Calculated properties

Calculations on chalcostibite CuSbS2 (Pnma) (ε_[010] = -1.6%, uniaxial) with RS-DDH yield a computed direct band gap of 1.623 eV. Measurements on unstrained CuSbS2 (Pnma) find a smallest direct gap of 1.45 eV (powder, diffuse reflectance).
With PBEsol, we obtain for YZnPO (R-3m) ([1-100], [11-20] shear strain component = +2.25%) a strain-induced change in total energy of 1.560 meV per atom and a shear stress of 1.386 GPa.
Calculations on white tin (Sn) (ε_biax = -2% in the (110) plane) with PBEsol yield a N(E) within ~0.2 eV of E_F of 0.461 states/eV per atom, a Fermi-surface average of v_F of 13.05 10⁵ m/s, a direction-averaged Drude plasma frequency of 9.325 eV, a ⟨ρλ⟩ (orientational average) of 8.047 10⁻¹⁶ Ω m², a strain-induced change in total energy of 7.317 meV per atom and an average in-plane normal stress (+ tensile, − compressive) of -2.111 GPa.
With r2SCAN+D3(BJ)-ATM, we obtain for MgZnGeSe4 (I-4) (at the lattice parameters of ZnCdGeSe4) a direction-averaged optical dielectric constant of 5.644, a mean long-wavelength refractive index of 2.376 and a birefringence Δn (n_e − n_o) of 0.069.